DFT results

LDA predicts that VIr3 (Pm-3m) has a volume of 13.4 Å³ per atom. Experiment gives it a volume of 13.85 Å³/atom (diffraction).